r2SCAN meta-GGA predicts that the (001) surface plane of orthorhombic Ti2As (No. 62) (t_film = 16.3 Å) has a DOS within ~0.2 eV of EF of 0.852 states/eV per atom.
DFT (PBEsol) gives a neutral Ga-on-Sb antisite in Ga3AlP3Sb (Pmm2) (32-atom cell) (remark: doubtful: the moment doesn't fit the electron count, so bands are partly filled on this k-mesh) a net spin magnetization integrated over the cell of 0.663 μB and a largest atomic spin magnetic moment of 0.070 μB.
DFT (PBEsol) gives the (001) surface plane of monoclinic MnPt6Ni5 (No. 10) (t_film = 6.5 Å) a ⟨dNN⟩ of 2.577 Å, a height difference between the highest and lowest nuclei in the film of 4.288 Å and a minimum nearest-neighbour distance of 2.569 Å.
HSE06+BSE predicts that a sheet of Mo2S2SeTe (Pm) (1 layer) has an Eb^exc of the direct-exciton ground state of 0.484 eV and a lowest bright exciton energy of 1.361 eV.
HSE06 hybrid DFT gives the (10-11) surface plane of trigonal Sn3As2S6 (No. 147) (t_film = 8.8 Å) an E_surf of 0.0 J m⁻².
r2SCAN+rVV10 predicts that an oxygen-for-nitrogen substitution (ON) (next to 1 Cr, 1 Ti and 4 W) in tetragonal TiWCr2N2 (No. 99) (substituted fraction x = 1/8) has a DOS within ~0.4 eV of EF of 0.394 states/eV per atom.
HSE06 hybrid DFT predicts that an antimony-for-vanadium substitution (Sb_V) in monoclinic HfV2O6 (No. 12) (substituted fraction x = 1/6) has a unit cell dimension a of 10.45 Å, a lattice constant b of 3.458 Å, a lattice constant c of 7.099 Å, an average bond length at the dopant site (5 nearest neighbors) of 2.062 Å and a lattice volume change on a per-atom basis of 3.063 %.
r2SCAN+D3(BJ) gives Lu substituting for Sr in Sr2SnO4 (Cmce) (1 in 8) a calculated largest energy gap near the Fermi level of 3.126 eV and a calculated energy gap between occupied and unoccupied states of 0.000 eV. As measured, undoped Sr2SnO4 (Cmce) has an optical gap of 4.6 eV (roughly, at an unstated temperature, by optical absorption).
MS1 predicts that the (11-20) surface plane of trigonal InSn2Te3 (No. 164) (t_film = 8.8 Å) (remark: doubtful: it includes the strain energy of another functional's geometry) has an E_surf of 0.2 J m⁻².
HSE06 hybrid DFT gives Hg substituting for In (site 2 of 4) in In4Ga2AsSb5 (P3m1) (1 in 12) a calculated energy gap between occupied and unoccupied states of 0.000 eV.
optPBE-vdW gives a neutral rhodium-site vacancy (VRh) in cubic RhCo2 (No. 227) (24-site supercell) a DOS within ~0.4 eV of EF of 1.216 states/eV per atom, a DOS spin polarization near EF of -62.22 %, a net spin magnetization integrated over the cell of 35.05 μB and a largest atomic spin magnetic moment of 1.823 μB.
r2SCAN meta-GGA gives monoclinic Ba2SrIn2As4 (No. 12) (remark: without LO-TO splitting) an ω_max(Γ) of 215 cm-1.
AM05 predicts that monoclinic TaNbAsP (No. 7) has a calculated energy gap between occupied and unoccupied states of 0.000 eV.
DFT-LDA predicts that the (10-10) surface plane of hexagonal Mg3N2 (No. 194) (t_film = 9.0 Å) (remark: doubtful: it includes the strain energy of another functional's geometry) has an E_surf of 1.5 J m⁻².
DFT-LDA predicts that tetragonal Sr2SnSb2 (No. 127) (remark: doubtful: it includes the strain energy of another functional's geometry) has an E_f of -0.8 eV atom⁻¹.
r2SCAN+D3(BJ) gives a cadmium-for-aluminum substitution (CdAl) (site 2 of 4) in trigonal Al2TeSe (No. 156) (substituted fraction x = 1/16) a unit cell dimension a of 3.950 Å, a lattice constant c of 16.47 Å, an average bond length at the dopant site (4 nearest neighbors) of 2.650 Å and a lattice volume change on a per-atom basis of -0.466 %.